First-principles data

Calculations on a 2D sheet of PbO with GGA-PBEsol yield an electron affinity of 2.18 eV.
Calculations on RbAlH4 (I-4m2) with MACE-MPA-0 (machine-learned potential) yield an E$_{form}$ of -0.23 eV atom⁻¹.
With GGA-PBE, we obtain for ordered Ga$_{0.5}$Al$_{0.5}$P (P-4m2, No. 115) (-1% biaxial strain in the (001) plane) an electron effective mass m* of 0.50 m₀.
Calculations on Cu$_2$NiSn (Pmmn, No. 59) with GGA-PBEsol yield a volume per atom of 13.3 Å3/atom. As measured, Cu2NiSn (Fm-3m) has a volume of 13.26 Å³/atom (diffraction).
With GGA-PBE, we obtain for Al5PAs2Sb2 (Cm) (+2.4% uniaxial strain along [001]) a volume per atom of 25.7 Å3/atom.
With SCAN, we obtain for AgIn (R-3m, No. 166) a calculated band gap of 0.00 eV.
Calculations on InGaAl2Sb4 (Cm) with PET-MAD-S 1.6 (machine-learned potential) yield an E$_{form}$ of -0.24 eV atom⁻¹.
With PET-MAD-S 1.6 (machine-learned potential), we obtain for NbW$_7$ (P2/m, No. 10) a volume per atom of 16.2 Å3/atom.
With CHGNet 0.3.0+D3(BJ) (machine-learned potential), we obtain for ordered Mg$_{0.375}$Zn$_{0.625}$O (Imm2, No. 44) (+0.75% biaxial strain in the (010) plane) an elastic strain energy of 0.710 meV per atom and a ⟨σ$_∥$⟩ (tension positive) of 1.133 GPa.
Calculations on MoReS2Te2 (P-6m2) with GGA-PBE yield a DOS near E$_F$ (about ±0.2 eV) of 0.345 states/eV per atom.
With GGA-PBE, we obtain for LiFeSn$_4$ (I4/mcm, No. 140) an E$_{form}$ of -0.08 eV atom⁻¹.
With GGA-PBEsol, we obtain for Cd7ZnS8 (P3m1) a volume per atom of 23.9 Å3/atom.
With PBE+U, we obtain for EuCu$_4$Ga$_8$ (Fmmm, No. 69) an E$_{form}$ of -0.20 eV atom⁻¹.
With PET-MAD-S 1.6 (machine-learned potential), we obtain for SrPbTi$_2$O$_6$ (P4/mmm, No. 123) (+2.25% biaxial strain in the (001) plane, other dimensions held) an elastic strain energy of 15.17 meV per atom and a ⟨σ$_∥$⟩ (tension positive) of 8.477 GPa.
Calculations on alpha-Si3N4 (P31c) (-1.2% biaxial strain in the (0001) plane) with GGA-PBEsol yield a volume per atom of 10.3 Å3/atom. Experimentally, unstrained Si3N4 (P31c) has a volume of 10.49 Å³/atom (diffraction).
Calculations on HfZr$_2$O$_6$ (P-3m1, No. 164) with LDA yield a calculated E$_g$ (direct) of 3.705 eV.
With GGA-PBE, we obtain for ZrO$_2$ (P4$_2$/nmc, No. 137) (+0.5% uniaxial strain along [110]) a lattice parameter a of 3.628 Å, a cell parameter along the c axis of 5.279 Å, a mass per unit volume of 5.890 g/cm^3, an average nearest-neighbor distance of 2.079 Å, a shortest O–neighbor distance in the first coordination shell of 2.079 Å and a maximum first-shell bond length around oxygen of 2.079 Å. When unstrained ZrO2 (tetragonal, P42/nmc) is measured, a = 5.11 Å (face-centred fluorite-type cell) and the density is 6.1 g/cm³ (theoretical density).
With PET-OMAD-S (machine-learned potential), we obtain for Ta$_2$O$_5$ (Cmmm, No. 65) (+3% uniaxial strain along [100], other dimensions held) an elastic strain energy of 12.91 meV per atom and a longitudinal stress in uniaxial tension (+) or compression (−) of 9.735 GPa.
Calculations on Mn2ZnCoGe2 (P-6m2) with AM05 yield a DOS near E$_F$ (about ±0.2 eV) of 0.600 states/eV per atom, a spin polarization near E$_F$ of -4.55 % and a largest single-site spin moment (m$_{max}$) of 2.577 μ_B.
Calculations on IrNiSi$_4$ (R-3m, No. 166) with MACE-MPA-0 (machine-learned potential) yield a Voigt–Reuss–Hill shear modulus of 35.46 GPa, a Young's modulus (Voigt–Reuss–Hill average) of 99.43 GPa, an elastic stiffness c11 of 202.9 GPa, an elastic stiffness c12 of 143.2 GPa, an elastic stiffness c13 of 147.7 GPa and an elastic stiffness c33 of 252.7 GPa.
With GGA-PBE, we obtain for SrCaTi2O6 (P4/mmm) (on the lattice of SrCaHf2O6) a calculated band gap of 1.55 eV.
Calculations on dyscrasite (Ag$_3$Sb) (Pmm2, No. 25) (+1% biaxial strain in the (100) plane) with r²SCAN (remark: doubtful) yield a Fermi-surface average of v$_F$ of 8.434 10⁵ m/s and an elastic strain energy of 1.157 meV per atom.
Calculations on SnPt$_2$S$_6$ (P-31m, No. 162) (-1% biaxial strain in the (0001) plane) with LDA yield a calculated band gap of 0.94 eV.
Calculations on CdZn5Te6 (C222) with LDA (remark: without LO-TO splitting) yield a highest-frequency Γ mode without LO–TO splitting of 205 cm⁻¹.